DFT results

CuInSe2 (R3m, No. 160), biaxial ε_∥ = -2.25%, (10-10) plane by PBE → lattice constant c 19.94 Å, density 5.628 g/cm³, mean distance to the nearest neighbour 2.480 Å, shortest distance from Cu to its first shell of neighbours 2.423 Å, longest distance from Cu to its first shell of neighbours 2.524 Å, strain normal to the (10-10) plane 2.068 %; vs observed: unstrained CuInSe2 (I-42d): density = 5.75 g/cm³
Al4NiRu (R-3m, No. 166), biaxial ε_∥ = +2%, (10-10) plane by PBEsol → lattice constant c 20.50 Å, density 4.629 g/cm³, mean distance to the nearest neighbour 2.467 Å, shortest distance from Ru to its first shell of neighbours 2.488 Å, longest distance from Ru to its first shell of neighbours 2.581 Å, strain normal to the (10-10) plane -2.075 %
CaF2HfO2 (R3m, No. 160), uniaxial strain ∥ [11-20]: -1.6% by LDA → lattice constant c 18.14 Å, density 6.912 g/cm³, mean distance to the nearest neighbour 2.118 Å, shortest distance from O to its first shell of neighbours 1.951 Å, longest distance from O to its first shell of neighbours 2.655 Å, mean transverse strain 0.557 %
AlB3GaN5 (R3m, No. 160), biaxial ε_∥ = -1.5%, (11-20) plane by PBEsol → lattice constant c 34.05 Å, density 4.318 g/cm³, mean distance to the nearest neighbour 1.607 Å, shortest distance from Ga to its first shell of neighbours 1.817 Å, longest distance from Ga to its first shell of neighbours 1.868 Å, strain normal to the (11-20) plane 0.865 %
SSeSn3Te (I4mm, No. 107), biaxial ε_∥ = +2%, (100) plane by PBEsol → lattice constant c 18.51 Å, density 5.876 g/cm³, mean distance to the nearest neighbour 2.838 Å, shortest distance from Se to its first shell of neighbours 2.788 Å, longest distance from Se to its first shell of neighbours 3.598 Å, strain normal to the (100) plane -1.529 %
As3Ga5P2 (I-4m2, No. 119), uniaxial strain ∥ [100]: -1% by PBE → lattice constant c 28.34 Å, density 4.710 g/cm³, mean distance to the nearest neighbour 2.432 Å, shortest distance from Ga to its first shell of neighbours 2.400 Å, longest distance from Ga to its first shell of neighbours 2.471 Å, mean transverse strain 0.211 %
HgN2Ti2 (P4mm, No. 99) by PBE (remark: doubtful) → lattice constant c 5.582 Å
Ge2N4Si (R3m, No. 160), biaxial ε_∥ = +4.5%, (11-20) plane by PBEsol → lattice constant c 14.60 Å, density 5.381 g/cm³, mean distance to the nearest neighbour 1.914 Å, shortest distance from Ge to its first shell of neighbours 1.906 Å, longest distance from Ge to its first shell of neighbours 2.100 Å, strain normal to the (11-20) plane -1.415 %
As6BGa5 (P3m1, No. 156), biaxial ε_∥ = +3%, (10-10) plane by PBEsol → lattice constant c 19.88 Å, density 5.005 g/cm³, mean distance to the nearest neighbour 2.373 Å, shortest distance from B to its first shell of neighbours 2.094 Å, longest distance from B to its first shell of neighbours 2.094 Å, strain normal to the (10-10) plane -1.834 %
ScFeGe (P-62m), +1% biaxial strain in the (10-10) plane by PBE → lattice constant c 4.007 Å, density 5.921 g/cm³, mean distance to the nearest neighbour 2.589 Å, shortest distance from Ge to its first shell of neighbours 2.471 Å, longest distance from Ge to its first shell of neighbours 2.790 Å, strain normal to the (10-10) plane -0.915 %; vs observed: unstrained ScFeGe (hexagonal Fe2P-type, P-62m): a = 6.541, c = 3.89 Å (single crystal, powder X-ray diffraction)
AgAl5MoW (P4/mmm, No. 123), biaxial ε_∥ = +2.4%, (100) plane by r2SCAN → lattice constant c 8.461 Å, density 6.910 g/cm³, mean distance to the nearest neighbour 2.726 Å, shortest distance from Mo to its first shell of neighbours 2.726 Å, longest distance from Mo to its first shell of neighbours 2.945 Å, strain normal to the (100) plane -2.212 %
BN (P-6m2, No. 187) by rVV10 (remark: doubtful) → lattice constant c 6.628 Å; vs observed: a = 2.504, c = 6.674 Å (α-BN, graphite type)
LaO3Y (P3m1, No. 156), biaxial ε_∥ = +1.5%, (10-10) plane by PBE → lattice constant c 6.138 Å, density 5.953 g/cm³, mean distance to the nearest neighbour 2.328 Å, shortest distance from La to its first shell of neighbours 2.347 Å, longest distance from La to its first shell of neighbours 2.651 Å, strain normal to the (10-10) plane -1.861 %
Mo3ReS5Se3 (Pm, No. 6), biaxial ε_∥ = -0.75%, (001) plane by PBE+D3(BJ) (remark: doubtful: the cell may not be fully relaxed) → lattice constant c 12.37 Å, mean distance to the nearest neighbour 2.427 Å, shortest distance from Se to its first shell of neighbours 2.509 Å, longest distance from Se to its first shell of neighbours 2.547 Å, strain normal to the (001) plane 0.245 %
4H-CSi, biaxial ε_∥ = -1.5%, (10-10) plane by PBEsol → lattice constant c 9.943 Å, density 3.284 g/cm³, mean distance to the nearest neighbour 1.871 Å, shortest distance from Si to its first shell of neighbours 1.870 Å, longest distance from Si to its first shell of neighbours 1.884 Å, strain normal to the (10-10) plane 0.560 %; vs observed: unstrained CSi (4-layer polytype, P63mc): density = 3.2 g/cm³ (ceramic, sintered, mixed 4H/6H, powder with 1.69 wt% O); unstrained CSi (4H, P63mc): a = 3.073, c = 10.115 Å
Ca2O8TeW (I-4, No. 82), biaxial ε_∥ = -1%, (100) plane by r2SCAN → lattice constant c 11.25 Å, density 5.548 g/cm³, mean distance to the nearest neighbour 1.916 Å, shortest distance from O to its first shell of neighbours 1.797 Å, longest distance from O to its first shell of neighbours 1.830 Å, strain normal to the (100) plane 0.971 %
F5LiV (C2/c, No. 15), spin-paired calculation by PBEsol → lattice constant c 7.425 Å, density 2.885 g/cm³, mean distance to the nearest neighbour 1.836 Å
CNa2SeZn2 (P4mm, No. 99) by PBEsol (remark: doubtful) → lattice constant c 7.048 Å, longest distance from Na to its first shell of neighbours 3.047 Å
Hg (P6/mmm) by PBEsol (remark: doubtful) → lattice constant c 3.065 Å, mean distance to the nearest neighbour 3.047 Å
Fe6PtPd5 (P4/mmm), -0.8% uniaxial strain along [100] by PBE → lattice constant c 22.74 Å, density 10.66 g/cm³, mean distance to the nearest neighbour 2.686 Å, shortest distance from Pt to its first shell of neighbours 2.686 Å, longest distance from Pt to its first shell of neighbours 2.709 Å, mean transverse strain 0.198 %
CdFeO2 (P4/mmm, No. 123) by PBEsol (remark: doubtful) → lattice constant c 3.130 Å
Cu2AgAl2 (R-3m) by PBEsol (remark: doubtful) → lattice constant c 31.50 Å
Ba4O6Pd (R-3c, No. 167), biaxial ε_∥ = +1.6%, (10-10) plane by r2SCAN → lattice constant c 12.91 Å, density 6.391 g/cm³, mean distance to the nearest neighbour 2.320 Å, shortest distance from Ba to its first shell of neighbours 2.632 Å, longest distance from Ba to its first shell of neighbours 2.972 Å, strain normal to the (10-10) plane -1.283 %
InY2AlN4 (P-4m2), -1% uniaxial strain along [100] by PBE → lattice constant c 8.797 Å, density 5.122 g/cm³, mean distance to the nearest neighbour 2.132 Å, shortest distance from Al to its first shell of neighbours 1.955 Å, longest distance from Al to its first shell of neighbours 1.970 Å, mean transverse strain 0.519 %
Ge2S3Se (P3m1, No. 156) by PBE+D3(BJ) (remark: doubtful) → lattice constant c 11.59 Å
O-form O5P2 by PBEsol (remark: doubtful) → lattice constant c 5.440 Å; vs observed: a = 8.115, b = 16.314, c = 5.265 Å (diffraction, on the paper's own axes)
Ba2SnTiO6 (P4/mmm), +2% uniaxial strain along [100] by PBE → lattice constant c 8.157 Å, density 6.350 g/cm³, mean distance to the nearest neighbour 2.192 Å, shortest distance from Ti to its first shell of neighbours 1.959 Å, longest distance from Ti to its first shell of neighbours 2.101 Å, mean transverse strain -0.487 %
Br3Cl3Y2 (Pm, No. 6) by PBEsol (remark: doubtful) → lattice constant c 8.106 Å
S5Ta2 (Pmmn, No. 59) by PBEsol (remark: doubtful) → lattice constant c 5.601 Å
La2NiLiSb4 (P-4m2), -2% biaxial strain in the (100) plane by PBE → lattice constant c 9.916 Å, density 7.037 g/cm³, mean distance to the nearest neighbour 2.890 Å, shortest distance from Ni to its first shell of neighbours 2.594 Å, longest distance from Ni to its first shell of neighbours 2.630 Å, strain normal to the (100) plane 1.416 %
A7 Sb, biaxial ε_∥ = -0.75%, (10-10) plane by PBEsol → lattice constant c 10.97 Å, density 6.827 g/cm³, mean distance to the nearest neighbour 2.923 Å, shortest distance from Sb to its first shell of neighbours 2.923 Å, longest distance from Sb to its first shell of neighbours 3.281 Å, strain normal to the (10-10) plane 0.694 %; vs observed: unstrained Sb (R-3m): density = 6.69 g/cm³ (300 K); unstrained Sb (trigonal, R-3m): a = 4.307, c = 11.273 Å
CGaGeTa (R3m, No. 160) by PBEsol (remark: doubtful) → lattice constant c 21.62 Å